Calculated properties

| compound | symmetry | system | method | remark | result | experimental value |
|---|---|---|---|---|---|---|
| Ru9Li | P-3m1, #164 | - | r²SCAN | - | elongation of the equilibrium crystal shape 1; particle flatness (Wulff model) 3.51; Wulff area fraction of the main facet family 65 %; mean specific surface energy of the Wulff polyhedron 1.47 J m-2; formation energy of a 5-nanometer particle 0.241 eV per atom; equilibrium morphology sphericity 0.69 | - |
| Ta4Hf2LuN8 | P2/m, #10 | - | GGA-PBEsol | - | heat of formation -1.48 eV per atom | - |
| YK2Te3 | P2/m, #10 | - | r²SCAN | - | net magnetic moment μ 0.00 μB/atom | - |
| Ru3Zr4FeTe4 | I-42m, #121 | - | r2SCAN+rVV10 | - | ρ 8.52 g cm⁻³; energy above the convex hull of competing phases 73 meV/atom; atomisation energy per atom 5.64 eV per atom | - |
| LaBi8Fe7(BO3)16 | P-1 | - | r2SCAN+U | - | ρ 5.87 g cm⁻³ | - |
| Ba6Mg19Al4 | F-43m | - | r²SCAN | - | volume 28.5 A^3/atom | - |
| β-SeO2 | Pmc21, #26 | - | r2SCAN+rVV10 | - | self-trapped hole (STH) binding energy 0.40 eV; ε_STH − ε_VBM 1.36 eV | - |
| Ir5B2P | I4/mcm | (103) surface | r²SCAN | perhaps lowered by a distortion | surface energy σ 1.43 J m-2 | - |
| SnGeO4 | Pbcn, #60 | - | r²SCAN | - | net magnetic moment μ 0.00 μB/atom | - |
| Al6Be3Co2Th | P6/mmm, #191 | - | r²SCAN | - | heat of formation -0.29 eV per atom | - |
| TlHf2Si2Sb2 | I4/mmm, #139 | - | r²SCAN | - | volume 23.2 A^3/atom | - |
| CdRbCl3 | Pnma, #62 | - | r2SCAN+rVV10 | - | volume 27.2 A^3/atom | volume 26.90 Å³/atom (diffraction) |